Task: estimate the PBEsol result for Ge2HfNiRu2 (P-4m2, No. 115).
Answer: average volume per atom 14.8 Å3/atom

Task: estimate the r2SCAN+D3(BJ) result for AlIn2Se3 (P1).
Answer: average volume per atom 27.9 Å3/atom

Task: estimate the r2SCAN result for MoCu3S4 (Imm2).
Answer: average volume per atom 19.4 Å3/atom

Q: What does rSCAN give for AuSi4 (Ccce, No. 68)?
A: The average volume per atom is 16.2 Å3/atom.

Q: What does r2SCAN+SOC give for Al4NbPt2Ta2 (C222, No. 21) (at 4 GPa)?
A: The average volume per atom is 15.9 Å3/atom.

Task: estimate the AM05 result for Al2O6SnSr (P4/mmm, No. 123).
Answer: average volume per atom 10.4 Å3/atom

Q: What does r2SCAN give for InGaSbAs (Cm) (at 1 GPa)?
A: The average volume per atom is 28.2 Å3/atom.

Task: estimate the HSE12s result for MgNb3Ir2NiIn2 (Amm2).
Answer: average volume per atom 16.4 Å3/atom

Task: estimate the GAM result for matlockite-type gadolinium oxychloride (+3% uniaxial strain parallel to [001]).
Answer: average volume per atom 18.7 Å3/atom

Q: What does HSE06 give for W2B (ditungsten boride) (I4/mcm, No. 140) (at 6 GPa)?
A: The average volume per atom is 12.0 Å3/atom.
In the lab, W2B (I4/mcm) at ambient pressure shows a volume of 12.26 Å³/atom (diffraction).

Task: estimate the CHGNet 0.3.0+D3(BJ) (machine-learned potential) result for Ba2CeO6Sn (Fm-3m, No. 225).
Answer: average volume per atom 16.0 Å3/atom

Q: What does PBEsol give for Nb3Ru (Cmcm, No. 63) (+1% (001) biaxial strain)?
A: The average volume per atom is 16.5 Å3/atom.

Q: What does r2SCAN give for Ti3VCrN5 (R3m) (remark: doubtful)?
A: The average volume per atom is 9.3 Å3/atom.

Q: What does LDA give for Cd2Hg2S3Se (Pm, No. 6) (-2.25% (010) biaxial strain)?
A: The average volume per atom is 24.0 Å3/atom.

Q: What does LDA give for GeN8Si2Sn3 (Cm, No. 8) (at 2.5 GPa)?
A: The average volume per atom is 10.5 Å3/atom.

Q: What does PBEsol give for Hf3Pb (Pm-3m, No. 221)?
A: The average volume per atom is 21.4 Å3/atom.

Task: estimate the r2SCAN result for As2BaNb (R-3m, No. 166).
Answer: average volume per atom 24.7 Å3/atom

Task: estimate the PET-OMAD-S (machine-learned potential) result for Pb3Se2Te2Zn (Pmm2, No. 25).
Answer: average volume per atom 29.8 Å3/atom

Task: estimate the rev-vdW-DF2 result for AsInSSe2 (P3m1, No. 156).
Answer: average volume per atom 23.5 Å3/atom

Q: What does r2SCAN+SOC give for CoPd2PtSi5 (P3m1, No. 156) (+1.5% uniaxial strain parallel to [0001])?
A: The average volume per atom is 15.3 Å3/atom.

Task: estimate the HSE06 result for HfMoSi4W2 (Pmmm, No. 47).
Answer: average volume per atom 14.9 Å3/atom

Task: estimate the PET-OMat-S (machine-learned potential) result for BaBi4O12Sr (C2/m, No. 12) (+0.8% (001) biaxial strain).
Answer: average volume per atom 17.7 Å3/atom

Task: estimate the r2SCAN+rVV10 result for NbPt2 (Immm, No. 71).
Answer: average volume per atom 15.7 Å3/atom
Measurements on NbPt2 (Immm) find a volume of 15.60 Å³/atom (diffraction).

Task: estimate the Stillinger-Weber (force field) result for HgTe3Zn2 (Cm, No. 8) (ordered Imm2 structure).
Answer: average volume per atom 30.1 Å3/atom

Q: What does r2SCAN give for InNaSe2 (I-42d, No. 122)?
A: The average volume per atom is 30.3 Å3/atom.
When InNaSe2 (R-3m) is measured, the volume is 23.79 Å³/atom (diffraction).

Q: What does EAM (force field) give for Au8Pt3 (C2/m, No. 12)?
A: The average volume per atom is 16.3 Å3/atom.

Task: estimate the PBEsol result for hydrophilite (calcium chloride).
Answer: average volume per atom 27.3 Å3/atom
In the lab, it shows a volume of 28.09 Å³/atom (diffraction).

Task: estimate the SCAN+rVV10 result for N6Sr (Fddd, No. 70).
Answer: average volume per atom 14.5 Å3/atom

Task: estimate the r2SCAN+D3(BJ) result for CSe2 (Cmce) (at 0.5 GPa).
Answer: average volume per atom 27.2 Å3/atom

Task: estimate the PBEsol result for TiCo5 (F-43m).
Answer: average volume per atom 11.3 Å3/atom

Task: estimate the PBEsol result for Se4Sn3 (C2/m, No. 12).
Answer: average volume per atom 27.3 Å3/atom

Q: What does PET-OMAD-S (machine-learned potential) give for C8Si4TaTi3 (R3m, No. 160) (at 8 GPa)?
A: The average volume per atom is 11.3 Å3/atom.